marcasite-type OsP2 by r²SCAN + SOC → valence spin splitting 0.00 meV, valence spin splitting coefficient α 0.00 eV Å, conduction spin splitting 0.00 meV, conduction spin splitting coefficient α 0.00 eV Å
Ca3In2Ga4 in C2/m by r2SCAN → field gradient Vzz (In) 9.25 ×10²¹ V/m², field gradient's asymmetry (In) 0.38, quadrupole coupling size (In) 173 MHz, highest NQR line (In) 28.4 MHz
KAgClF in P63mc, hexagonal by r²SCAN+rVV10 → electron mass (in the ab plane) 0.38 m_e, electron mass (along c) 0.59 m_e
K3Tl3CrBr8 in C2/m by r²SCAN+U+rVV10 → band centre from the valence band top (filled shells, Cr 3d) -1.80 eV, electrons per atom (filled shells, Br 4p) 5.6, band centre from the valence band top (filled shells, Br 4p) -2.63 eV
SrPd2Ge in Pmmn by r2SCAN → interband ε2 (0.5 eV) 18, interband ε2 (0.75 eV) 22, interband ε2 (1 eV) 25, interband ε2 (1.25 eV) 20, interband ε2 (1.5 eV) 16, interband ε2 (2 eV) 11
ScPt6Ga in P4/mmm by r2SCAN → nearest neighbours (Pt–Ga) 2.76 Å, nearest neighbours (Pt–Pt) 2.76 Å, nearest neighbours (Sc–Pt) 2.80 Å
Ba3Pd7Ga2 in R-3m, rhombohedral by r2SCAN → plasma frequency 2.94 eV, rms Fermi velocity 4.57 ×10⁵ m/s, resistivity times mean free path 27.3 ×10⁻¹⁶ Ω m², lowest plasma frequency 2.43 eV, highest plasma frequency 3.75 eV, resistivity times mean free path along best axis 17.9 ×10⁻¹⁶ Ω m²
CeMgSn in Pnma, orthorhombic by r2SCAN → field gradient Vzz (Mg) -0.52 ×10²¹ V/m², field gradient's asymmetry (Mg) 0.91, quadrupole coupling size (Mg) 2.49 MHz, highest NQR line (Mg) 0.667 MHz, field gradient Vzz (Sn) 11.8 ×10²¹ V/m², field gradient's asymmetry (Sn) 0.15
HfVO4 in C2/m by r²SCAN+U → mean Bader charge (Hf) 2.73 e, mean Bader charge (V) 2.21 e, mean Bader charge (O) -1.23 e
La2Ir4GaAs3 in P-4m2, tetragonal by r2SCAN → quadrupole coupling size (Ga) 23.1 MHz, highest NQR line (Ga) 11.6 MHz
orthorhombic PdGe by r2SCAN (remark: metallic, and in good metals electrons carry most of the heat) → electronic thermal conductivity by Wiedemann Franz at 300 K 48 W/(m K), bulk over shear modulus 2.63, longitudinal sound speed 4.73 km/s, transverse sound speed 2.38 km/s, mean sound speed 2.66 km/s, Debye temperature 314 K, minimum lattice thermal conductivity 0.83 W/(m K) [experiment: Debye temperature = 299 K (orthorhombic MnP-type, ceramic, calorimetric, low-temperature specific heat fit below 6 K)]
Sc2HfZn8 in C2/m, monoclinic by r2SCAN → electrons per atom (filled shells, Sc 3d) 2.4, band centre from the Fermi level (filled shells, Sc 3d) -1.82 eV, electrons per atom (filled shells, Hf 5d) 3.8, band centre from the Fermi level (filled shells, Hf 5d) -1.87 eV, electrons per atom (filled shells, Zn 3d) 9.9, band centre from the Fermi level (filled shells, Zn 3d) -7.58 eV
SrNiAs in P63/mmc, hexagonal by r2SCAN → magnetic moment 0.08 μB/atom
Sr2ZnP in Amm2 by r²SCAN+rVV10 → elastic constant (C11) 75.0 GPa, elastic constant (C12) 28.0 GPa, elastic constant (C13) 27.5 GPa, elastic constant (C22) 80.9 GPa, elastic constant (C23) 23.0 GPa, elastic constant (C33) 73.3 GPa
Ra2SrReO6 in R-3 by r2SCAN → quadrupole coupling size (O) 0.897 MHz, highest NQR line (O) 0.246 MHz
BaAl2P2 in P21/m, monoclinic by r2SCAN → bulk over shear modulus 1.58, longitudinal sound speed 5.38 km/s, transverse sound speed 3.15 km/s, mean sound speed 3.49 km/s, Debye temperature 359 K, minimum lattice thermal conductivity 0.78 W/(m K)